Calculated properties

| Crystal | Space group | Case | experiment | Method | Cell volume per atom [Å³/atom] |
|---|---|---|---|---|---|
| BeSe | P63/mmc | at 8 GPa | - | GFN1-xTB (tight binding) | 14.1 |
| cubic sodium niobate | - | external pressure of 8 GPa | NaNbO3 (Pm-3m) at ambient pressure: volume 12.24 Å³/atom (diffraction) | WC | 11.9 |